θ-Ga2Cu, nickel atom occupying a copper lattice site (Ni(Cu)), 1 out of 8 by OFR2 -> density of states within about 0.4 eV of the Fermi energy 0.272 states/eV per atom
GaCsH4 (Pnma, #62), neutral cesium self-interstitial (Cs(i)), 48 atoms/cell by DFT-HSE06 (remark: doubtful) -> net spin magnetic moment per cell 1 μ_B
W3V3N4 (P4mm, #99), (110) facet, film 8.2 angstroms in thickness by DFT-HSE06 (remark: doubtful: it includes the strain energy of another functional's geometry) -> surface energy 1.82 J/m^2
GaAuZr (P63mc, #186), (11-20) facet, film 4.4 angstroms in thickness by DFT-r2SCAN -> surface energy 1.59 J/m^2
Bi2Fe (I4/mcm, #140) by PET-OMat-S (machine-learned potential) -> cell volume per atom 23.7 Å3/atom
KGaH2 (Cmcm) by DFT-PBEsol -> θ_D from the mean sound velocity 277.3 K
β-W-type InNb3, gallium atom occupying an indium lattice site (Ga(In)), 1 out of 8 by r2SCAN+D3(BJ) -> density of states within about 0.4 eV of the Fermi energy 1.208 states/eV per atom
Ti2Ni2Sn (P42/mnm), (100) surface, 10.1 Å film by HISS -> density of states within about 0.2 eV of the Fermi energy 0.420 states/eV per atom
CoFeLa2O6 (R-3, #148) by DFT-HSE06 -> theoretical band gap 3.08 eV
MnRuSe2 (P-4m2) by rVV10 -> lattice parameter along the a axis 3.823 Å, cell length c 5.675 Å, density 6.284 g/cm3, average nearest-neighbor distance 2.468 Å, avg. interlayer spacing 5.675 Å
Zn4Ba3Ge2 (C2/m, #12), (010) facet, film 4.4 angstroms in thickness by DFT-r2SCAN -> vacuum work function 2.62 eV
Hf4MoPd (P4/mmm), (110) surface, 11.7 Å film by DFT-HSE06 (remark: doubtful: it includes the strain energy of another functional's geometry) -> surface energy 1.82 J/m^2
IrTi3 (Fm-3m, #225) by r2SCAN+SOC -> cell volume per atom 15.4 Å3/atom [experimental value: IrTi3 (Pm-3n): volume 15.71 Å³/atom (diffraction)]
AuHf3N (R-3m, #166), carbon atom occupying a nitrogen lattice site (C(N)), 1 out of 7 by N12 -> density of states within about 0.4 eV of the Fermi energy 0.524 states/eV per atom
Ge3Si3N8 (P-6, #174), neutral interstitial fluorine (F(i)), relative to the pure elements, supercell of 28 atoms by DFT (LDA) (remark: doubtful: it includes the strain energy of another functional's geometry) -> formation energy -0.99 eV
Fe5Pt2PdNi2 (Pmmm) by PBEsol+DMFT -> highest long-lived on-site d-electron moment in the paramagnetic (PM) phase 2.565 μ_B, maximum short-time (τ = 0) d-shell moment 2.788 μ_B
Zn5Rh2La (Immm, #71), (010) facet, film 11.2 angstroms in thickness by DFT-r2SCAN -> surface energy 1.11 J/m^2
Pt2Ni3CuAl6 (Cm) by DFT-r2SCAN -> density of states within about 0.4 eV of the Fermi energy 0.300 states/eV per atom
AgRbO2 (Pmmm, #47) by SevenNet-l3i5 (machine-learned potential) -> cell volume per atom 18.8 Å3/atom
AlInPAs (Cm, #8) by r2SCAN+D4 -> theoretical largest energy gap near the Fermi level 1.569 eV, theoretical HOMO-LUMO energy gap ΔE_HL 1.569 eV
CuAuYMg (F-43m, #216), silver atom occupying a gold lattice site (Ag(Au)), 1 out of 8 by OFR2 (remark: doubtful: it includes the strain energy of another functional's geometry) -> substitutional energy 1.04 eV
Zr3PtNi2Zn3 (P31m), neutral Zn-on-Ni antisite, 27-atom cell by DFT-r2SCAN -> density of states within about 0.4 eV of the Fermi energy 0.642 states/eV per atom
ZrHfC (P3m1, #156), neutral missing carbon atom (v(C)), 27 atoms/cell by mBEEF -> density of states within about 0.4 eV of the Fermi energy 0.770 states/eV per atom
Ti2CF2 MXene by PBEsol+DMFT -> highest long-lived on-site d-electron moment in the paramagnetic (PM) phase 0.120 μ_B, maximum short-time (τ = 0) d-shell moment 1.474 μ_B, ratio of the quasiparticle effective mass to the band mass 1.206
Sc3CrS6 (R-3), Br substituting for S, 16.7% Br by DFT-r2SCAN -> net spin magnetic moment per cell 4 μ_B, maximum site-projected spin moment 3.510 μ_B
Sc2La5Mg (I4mm, #107), neutral magnesium self-interstitial (Mg(i)), relative to the pure elements, supercell of 32 atoms by DFT-r2SCAN -> formation energy 1.26 eV
CuPtScMg (F-43m, #216), gallium atom occupying a platinum lattice site (Ga(Pt)), 1 out of 8 by DFT-r2SCAN (remark: doubtful) -> substitutional energy 1.16 eV
BiScO3 (Pnma, #62), (100) facet, film 5.8 angstroms in thickness by DFT-PBEsol -> surface energy 0.85 J/m^2
Zr2SiGeO8 (I-4m2) by BLYP -> cell volume per atom 12.1 Å3/atom
GaInN2 (Cc, #9), neutral missing nitrogen atom (v(N)) (site 2 of 4), relative to the pure elements, supercell of 32 atoms by N12 (remark: doubtful: it includes the strain energy of another functional's geometry) -> formation energy 2.52 eV
HfWTe2S2 (Cm, #8) by rSCAN -> theoretical band gap 0.00 eV
Ga6P5Sb (P3m1, #156), indium atom occupying a gallium lattice site (In(Ga)) (site 2 of 6), 1 out of 24 by BEEF-vdW -> theoretical HOMO-LUMO energy gap ΔE_HL 0.000 eV